formula	symmetry	case	functional	computed direct band gap [eV]	lab value
AlGa2As3	I-4m2	-	PBEsol+D3(BJ)	0.996	-
HfZr3O8	P-4m2	+2.25% biaxial strain in the (100) plane, other dimensions held	PBE0@PBE	6.793	-
ordered Mg0.25Cd0.5Zn0.25O	Amm2	-3.6% biaxial strain parallel to (001)	DFT (PBE)	0.387	-
LaTaO4 (lanthanum orthotantalate)	I-4m2	lattice fixed to that of YTaO4	DFT (PBE)	2.923	-
Cu3PS3	R3c	-	MS2	1.889	-
In2ScYN4	Pm	-1.5% biaxial strain parallel to (001)	LAK	1.854	-
Zn5MgO6	P-3m1	under uniaxial strain of -3% in the [11-20] direction, other dimensions fixed	DFT (PBE)	1.169	-
ordered In0.25Ga0.75P0.75As0.25	Cm	-	HSE06@PBE	1.787	-
Ga4TeSe2S	Cm	-1.2% biaxial strain in the (001) plane	HSE06@PBE	1.270	-
ordered Ge0.75Si0.25	P-3m1	under uniaxial strain of +1.6% in the [0001] direction, other dimensions fixed	hybrid DFT (HSE06)	0.877	-
ordered Sc0.25In0.5Ga0.25N	P3m1	+1.2% biaxial strain parallel to (0001)	hybrid DFT (HSE06)	1.785	-
polar orthorhombic hafnium dioxide	Pca21	-	mBJ	6.136	HfO2 (monoclinic, P21/c): smallest direct gap 5.61 eV (powder, 300 K, diffuse reflectance)
ZrHf2S3Se3	P3m1	-	r2SCANh	1.891	-
KNO2	Imm2	-	GW (G₀W₀@PBE)	6.987	-
ZnSiN2 (zinc silicon nitride)	R3m	under 9 GPa pressure	PBEsol+D3	1.123	-
hexagonal diamond elemental silicon	-	under biaxial strain of +4.5% in the (0001) plane, other dimensions fixed	GW (G₀W₀@LDA)	0.880	unstrained Si (Fd-3m): smallest direct gap 3.4 eV (298 K, at Γ)